Calculated properties

With PBE, we obtain for GeSiO4 (P2_1/c) (+1.2% isotropic strain within the (010) plane) a theoretical minimum direct energy gap of 2.474 eV.
With WC, we obtain for SrHfO3 (strontium hafnate) (R3m) (under an applied pressure of 5 GPa) a theoretical minimum direct energy gap of 4.184 eV. As measured, SrHfO3 (Pnma) has a band gap of 6.1 eV (film, spectroscopic ellipsometry).
Calculations on an ultrathin sheet of AsSbI6 with HSE06 yield a theoretical minimum direct energy gap of 2.806 eV.
Calculations on WS2 (tungsten disulfide) (P6_3/mmc) (under an applied pressure of 2 GPa) with GW (G0W0 from LDA) (remark: doubtful: the k-points may have missed a band edge, or a crossing of bands) yield a theoretical minimum direct energy gap of 2.460 eV. As measured, WS2 (P63/mmc) at ambient pressure has a smallest direct gap of 1.97 eV (spectroscopic ellipsometry).
With r2SCAN, we obtain for the indium gallium arsenide In4GaAs5 (R3m) (remark: doubtful: the gap is so narrow that the bands may be crossed or inverted) a theoretical minimum direct energy gap of 0.061 eV. Measurements on Ga0.2In0.8As (alloy, F-43m) find a band gap of 0.51 eV (film, 300 K, direct; epitaxial single crystal on (100) GaAs, n = 1e17-1e18 cm-3, electroreflectance).
With rev-vdW-DF2, we obtain for HfZrSi2O8 (Amm2) a theoretical minimum direct energy gap of 3.088 eV.
With PBE0, we obtain for normal spinel magnesium orthostannate (Fd-3m) a theoretical minimum direct energy gap of 4.239 eV.
Calculations on ZnHF (F-43m) with GW (G0W0 from PBE) yield a theoretical minimum direct energy gap of 3.220 eV.
With PBE, we obtain for the barium zirconium tin oxide Ba2ZrSnO6 (P4/mmm) (in the Pb2ZrSnO6 lattice) a theoretical minimum direct energy gap of 3.619 eV. In the lab, unstrained BaZr0.5Sn0.5O3 (alloy, Pm-3m) shows a band gap of 4.2 eV (UV-vis diffuse reflectance at room temperature).
Calculations on GaAlBN3 (P3m1) (under an applied pressure of 2.5 GPa) with HSE06 yield a theoretical minimum direct energy gap of 4.811 eV.
Calculations on the yttrium aluminum nitride YAl3N4 (P-43m) with rVV10 yield a theoretical minimum direct energy gap of 2.956 eV.
Calculations on In2Ga2PSbAs2 (C2) (under an applied pressure of 6 GPa) with PBE+D3 yield a theoretical minimum direct energy gap of 0.374 eV.
Calculations on Rb2SnF6 (rubidium hexafluorostannate) (Fm-3m) with r2SCAN0 yield a theoretical minimum direct energy gap of 9.226 eV.
With B3LYP, we obtain for SnGeSi (Cm) a theoretical minimum direct energy gap of 0.895 eV.
With PBE0, we obtain for Cd2SeTe (P3m1) a theoretical minimum direct energy gap of 1.647 eV.
Calculations on HfTiO4 (hafnium titanate) (P2_1/c) (+2% uniaxial strain parallel to [100]) with r2SCANh yield a theoretical minimum direct energy gap of 3.456 eV.